DFT results

Calculations on AuAgRu4Y6 (I4/mmm, #139) with WC yield a V/N of 20.1 A^3/atom. With HSEsol, we obtain for Fe2Co3Sn (P-3m1) (on the lattice of Fe2Co3Ge) a theoretical band gap Eg of 0.00 eV. With hybrid DFT (HSE06), we obtain for CdZnGe (Cmcm) (remark: doubtful: it relaxed to a cell whose proportions differ from the given one's by over 8%) an E_f of 0.18 eV per atom. Calculations on RuY2Te (R-3m, #166) with DFT-PBEsol yield a V/N of 25.3 A^3/atom. With PET-MAD-S 1.6+D3(BJ) (machine-learned potential), we obtain for LuYCs2S4 (P-3m1, #164) a V/N of 27.8 A^3/atom. With r2SCAN+D3(BJ), we obtain for SnSiP2 (Cm) an E_f of -0.04 eV per atom. Calculations on Na4Br3F (Pm-3m) with SCAN+rVV10 yield an E_f of -2.06 eV per atom. When unstrained GaMnGe (P4/nmm) is measured, the saturation moment per atom is 0.5533 μB (4.2 K, saturation magnetization). Calculations on GaMnGe (P4/nmm, #129) (-2.4% uniaxial deformation along [100]) with AM05 yield a net magnetic moment μ of 0.56 Bohr magnetons per atom.